DFT results

| Crystal | Space group | System | measured | Functional | Remark | Result |
|---|---|---|---|---|---|---|
| Al2GaN3 | #156 | under biaxial strain of +0.75% in the (10-10) plane | Al2GaN3 (alloy, P63mc): band gap = 4.87 eV (film, optical transmittance and reflectance) | HSE06@PBE | - | theoretical lowest direct band-gap energy E_dir 4.192 eV |
| GePdPtSiZr2 | #25 | - | - | GGA-PBE | - | theoretical lowest direct band-gap energy E_dir 0.915 eV |
| calcia | - | under biaxial strain of +1% in the (001) plane | - | r²SCAN+D3(BJ)-ATM | - | E_strain 2.219 meV/atom; average in-plane stress (tensile positive) 2.534 GPa |
| TaW | #221 | - | - | GGA-PBE | - | ρ 17.78 g/cc; mean nearest-neighbour distance 2.808 Å; cell length a 3.242 Å; smallest separation between any tungsten atom and another atom 2.808 Å |
| ordered VSe1.5Te0.5 | #156 | - | - | PBE+D3(BJ) | - | density of states within about 0.2 eV of the Fermi energy 0.590 states/eV per atom; spin polarization near the Fermi level -1.54 %; max. atomic spin moment ms 0.730 μB; direction-averaged Drude plasma frequency 2.936 eV; intraband plasma energy for polarisation parallel to the basal plane 3.478 eV; ⟨ρλ⟩ (orientational average) 21.01 10⁻¹⁶ Ω m² |
| BaN8Si6 | #44 | - | - | GGA-PBEsol | - | mean atomic volume 12.0 Å³/atom |
| Co2OS | #187 | pressurized to 2.5 GPa | - | PW91 | - | Fermi velocity averaged over the Fermi surface 1.945 10⁵ m/s |
| W2MoReS8 | Pmm2 | on the lattice of W2MoReSe8 | - | LAK | - | density of states within about 0.4 eV of the Fermi energy 0.217 states/eV per atom |
| GaB3N2P2 | P3m1 | on the lattice of AlB3N2P2 | - | DFT-LDA | - | directionally averaged hole effective mass (harmonic mean) 0.919 m₀ |
| S3Se3Sn2Zr | #156 | in the TiSn2S3Se3 lattice | - | LAK | - | theoretical energy gap 0.45 eV |
| hexagonal YPdAl | P-62m | -1% biaxial strain in the (11-20) plane | - | PET-OMAD-S (machine-learned potential) | - | mean atomic volume 19.2 Å³/atom |
| bismuth antimonide | #160 | under biaxial strain of +4.5% in the (11-20) plane | - | PET-OMat-S (machine-learned potential) | - | E_strain 24.56 meV/atom; average in-plane stress (tensile positive) 1.899 GPa |
| CuAu-I ordered In0.5Ga0.5As | #115 | - | - | PET-OMat-S (machine-learned potential) | - | C44 37.93 GPa |
| GeO8SiSn2 | #65 | -1.5% equibiaxial strain in (010), other strain components zero | - | WC | - | theoretical energy gap 1.82 eV |
| ordered Cd0.75Zn0.25S | #215 | in the Cd3ZnSe4 lattice | - | r2SCAN meta-GGA | - | Poisson's ratio (Voigt–Reuss–Hill average) 0.236; polycrystalline longitudinal sound velocity 3.920 km/s; polycrystalline shear wave velocity 2.303 km/s; Debye temperature from elastic constants 253.0 K |
| CrHfN3Ti | #44 | - | - | SevenNet-0 (machine-learned potential) | without LO-TO splitting | ω_max(Γ) 506 cm^-1 |
| TaNb2VO10 | Pm | +2.4% uniaxial strain along [010], other dimensions held | - | GGA-PBE | - | theoretical lowest direct band-gap energy E_dir 1.539 eV |
| BiKTe2 | #166 | +1.6% equibiaxial strain in (0001), other strain components zero | - | r2SCAN meta-GGA | - | frequency of the lowest Γ-point optical mode (negative values denote imaginary frequencies) 52.66 cm^-1; average high-frequency dielectric constant 10.16; polarization-averaged long-wavelength refractive index 3.188 |
| rock-salt sodium fluoride | #225 | - | highest zone-centre phonon = 250.5 cm⁻¹ | PBE+SOC | without LO-TO splitting | ω_max(Γ) 236 cm^-1 |
| C3Ge3Si5Sn | #156 | - | - | WC | - | theoretical energy gap 0.00 eV |
| CN3Nb2Ta2 | #156 | - | - | GGA-PBE | - | formation enthalpy -0.99 eV atom⁻¹ |
| Pb4SSeTe2 | #10 | - | - | GGA-PBE | - | cell length a 7.761 Å; unit-cell parameter b 4.481 Å; lattice parameter c 7.766 Å; ρ 7.791 g/cc; mean nearest-neighbour distance 3.115 Å; lattice parameter β (conventional cell) 109.5 ° |
| CsCl-type cesium auride | #221 | - | - | B3LYP | - | theoretical lowest direct band-gap energy E_dir 2.450 eV |
| CoNi4Pd2Pt | #99 | - | - | GGA-PBEsol | - | theoretical energy gap 0.00 eV |